Simulation summary

| formula | symmetry | theory | atomic volume [Å³/atom] | experiment |
|---|---|---|---|---|
| Al1 Ge1 H1 Sr1 | #156 | r²SCAN+rVV10 | 19.2 | - |
| Au2 Ca1 Pd4 Y1 | #123 | r2SCAN | 17.7 | - |
| ZnAl2S4 | I-4 | PBEsol | 20.4 | ZnAl2S4 (Fd-3m): volume 17.88 Å³/atom (diffraction) |
| B3 Ca4 Na1 O9 | #1 | r2SCAN | 11.6 | B3 Ca4 Na1 O9 (Ama2): volume 11.50 Å³/atom (295 K, diffraction) |
| NaB2AsO6 | R-3 | r2SCAN | 9.7 | - |
| rubidium germyl (RbGeH3) | #160 | r2SCAN | 18.2 | - |
| As1 Li1 Se2 | #9 | r²SCAN+rVV10 | 21.9 | volume 21.74 Å³/atom (100 K, diffraction) |
| Nb2CAs MAX phase | #194 | r2SCAN | 14.4 | - |
| Cs1 O6 V1 W1 | #70 | r2SCAN | 17.5 | - |
| Ca1 Mg1 O6 Sn2 | #148 | r2SCAN | 12.3 | - |
| B2 Li3 Lu1 O6 | #147 | r2SCAN | 10.0 | - |
| cubic distrontium silicide | - | r2SCAN | 37.0 | Sr2Si (Pnma): volume 33.35 Å³/atom (diffraction) |